Simulation summary

* LiYSe2 in R3m, no. 160: r2SCAN+rVV10 volume 24.4 Å³/atom
* PrN2 in C2/c: r2SCAN volume 14.4 Å³/atom
* LaLuTe4 in P4mm, no. 99: r2SCAN+rVV10 volume 29.8 Å³/atom
* Li5Pb6 in Immm, no. 71: PBE volume 24.0 Å³/atom
* CsXeF7 in P213: r2SCAN volume 17.2 Å³/atom
* NaLiTiS3 in Cm, no. 8: r2SCAN+rVV10 volume 18.4 Å³/atom
* AlI3 in R-3, no. 148: HSE06+D3 volume 33.1 Å³/atom; vs experiment: AlI3 (P21/c): volume 41.17 Å³/atom (diffraction)
* SrMgH4 in Cmc21, no. 36: r2SCAN volume 12.4 Å³/atom